First-principles data

According to r2SCAN, β-MoB (Cmcm) (-0.5% biaxial strain in the (010) plane) has a length of lattice vector a of 3.130 Å, a lattice parameter b of 8.531 Å, a unit-cell parameter c of 3.067 Å, a ρ of 8.659 g/cm³, a mean NN distance of 2.074 Å and a shortest B–neighbor distance in the first coordination shell of 1.839 Å. When MoB (Cmcm) is measured, a = 3.142, b = 8.496, c = 3.072 Å (on the paper's own axes). When unstrained MoB (β, Cmcm) is measured, the density is 8.4 g/cm³.
At the PBEsol level, CeCuSi (#194) shows a length of lattice vector a of 4.095 Å, a unit-cell parameter c of 7.869 Å, a ρ of 6.734 g/cm³ and a mean NN distance of 2.602 Å. Measurements on it find a = 4.219, c = 7.955 Å (diffraction).
According to r2SCAN, LaAuGa2 (#166) (under biaxial strain of +1.5% in the (0001) plane) has a length of lattice vector a of 4.420 Å, a unit-cell parameter c of 15.97 Å, a ρ of 8.759 g/cm³, a mean NN distance of 2.794 Å, a shortest Ga–neighbor distance in the first coordination shell of 2.668 Å and a longest Ga bond length in the first coordination shell of 3.439 Å.
According to HSE06+D3, LuHAt2 (#194) (at a pressure of 4 GPa) has a length of lattice vector a of 3.884 Å, a unit-cell parameter c of 14.95 Å, a ρ of 10.13 g/cm³, a mean NN distance of 2.673 Å, a shortest H–neighbor distance in the first coordination shell of 2.243 Å and a longest H bond length in the first coordination shell of 2.243 Å.
According to r2SCAN, β-NaFeO2-type MgSiN2 (+2.4% axial strain in the [100] direction) has a length of lattice vector a of 5.398 Å, a lattice parameter b of 6.390 Å, a unit-cell parameter c of 4.974 Å, a ρ of 3.113 g/cm³, a mean NN distance of 1.826 Å and a shortest N–neighbor distance in the first coordination shell of 1.732 Å. Measurements on MgSiN2 (Pna21) find a = 5.282, b = 6.459, c = 4.986 Å (293 K, powder XRD, on the paper's own axes). Measurements on unstrained MgSiN2 (Pna21) find a density of 3140 kg/m³ (ceramic, 300 K).
According to HSE06, ordered Sn0.5Ge0.5O2 (#47) (+1.5% axial strain in the [100] direction) has a length of lattice vector a of 3.077 Å, a lattice parameter b of 6.454 Å, a unit-cell parameter c of 6.495 Å, a ρ of 6.574 g/cm³, a mean NN distance of 1.945 Å and a shortest Sn–neighbor distance in the first coordination shell of 1.977 Å.
According to r2SCAN, ordered BaMg0.5Cd1.5Ge2 (#21) has a length of lattice vector a of 6.637 Å, a lattice parameter b of 11.31 Å, a unit-cell parameter c of 6.645 Å, a ρ of 6.172 g/cm³ and a mean NN distance of 2.857 Å.
At the r2SCAN level, ordered Cd0.5Hg0.5Se0.5Te0.5 (#160) (under biaxial strain of +3% in the (0001) plane) shows a length of lattice vector a of 4.640 Å, a unit-cell parameter c of 42.95 Å, a ρ of 6.465 g/cm³, a mean NN distance of 2.757 Å, a shortest Cd–neighbor distance in the first coordination shell of 2.761 Å and a longest Cd bond length in the first coordination shell of 2.852 Å.